| crystal | symmetry | case | experimental value | functional | remark | top zone-centre optical mode [cm-1] |
|---|---|---|---|---|---|---|
| Gd2O2Se | I4/mmm | - | - | MACE-MPA-0+D3(BJ) (machine-learned potential) | without LO-TO splitting | 512 |
| NiCuSn₂ | Pnnm | - | - | WC | without LO-TO splitting | 262 |
| Li6Se2ClI | P4/mmm | - | - | PBE+D3(BJ) | without LO-TO splitting | 587 |
| CaCNBi | R3m | - | - | GGA-PBEsol | without LO-TO splitting | 1684 |
| ordered In₀.₂₅Al₀.₇₅As | P4̄3m | uniaxial strain ε = +0.75% along [001] | - | GGA-PBE | without LO-TO splitting | 352 |
| wurtzite zinc oxide | P6₃mc | - | highest zone-centre phonon = 552 cm⁻¹ (the silent B1 mode, at 10 K, by inelastic neutron scattering, on a single crystal) | GGA-PBE | without LO-TO splitting | 511 |
| B2 AlRu | Pm3̄m | - | - | SCAN | without LO-TO splitting | 338 |
| MnFe2Ni9 | P4/mmm | - | - | MACE-MPA-0 (machine-learned potential) | without LO-TO splitting | 268 |
| ordered HgS₀.₂₅Se₀.₇₅ | P3m1 | - | - | r²SCAN | without LO-TO splitting | 244 |
| NiAs-type manganese selenide | - | +3% biaxial strain parallel to (0001) | - | SevenNet-l3i5 (machine-learned potential) | without LO-TO splitting | 203 |
| RhPd | P4/mmm | -3.6% uniaxial strain along [110] | - | MACE-MPA-0 (machine-learned potential) | without LO-TO splitting | 191 |
| MgGaAlSe₄ | I4̄ | at 2 GPa | - | r²SCAN | without LO-TO splitting | 380 |
| YPtBi | F-43m | +2% uniaxial strain along [111], other dimensions held | - | GGA-PBE | without LO-TO splitting | 149 |
| 1T-hafnium diselenide | P3̄m1 | +1% biaxial strain parallel to (0001) | - | PET-OMat-S+D3(BJ) (machine-learned potential) | without LO-TO splitting | 216 |
| tantalum diselenide | R3̄m | - | - | PBE+D3(BJ) | without LO-TO splitting | 269 |
| CuPt-ordered In2PAs | R3m | +0.5% uniaxial strain along [0001] | - | GGA-PBE | without LO-TO splitting | 289 |
| wurtzite cadmium telluride | - | - | CdTe (F-43m): highest zone-centre phonon = 141 cm⁻¹ (Raman scattering) | MACE-MPA-0 (machine-learned potential) | without LO-TO splitting | 131 |
| lithium metagermanate | Cmc2₁ | +1% biaxial strain parallel to (010) | - | PET-OMat-S+D3(BJ) (machine-learned potential) | without LO-TO splitting | 770 |
| ordered CuIn₀.₅Ga₀.₅O₂ | P3̄m1 | - | - | MACE-MPA-0 (machine-learned potential) | without LO-TO splitting | 658 |
| ZrMoN₂ | P4/mmm | - | - | GGA-PBEsol | without LO-TO splitting | 520 |
| InGaPSb | P3m1 | -2% biaxial strain in the (0001) plane | - | GGA-PBE | without LO-TO splitting | 297 |
| cubic cesium lead bromide | - | uniaxial strain ε = -1.6% along [111] | - | SevenNet-l3i5 (machine-learned potential) | without LO-TO splitting | 76 |
| Li₅AgTe₃ | P6̄2m | - | - | PET-OMAD-S (machine-learned potential) | without LO-TO splitting | 424 |
| MnNiAg₂ | P4/mmm | - | - | MACE-MPA-0 (machine-learned potential) | without LO-TO splitting | 192 |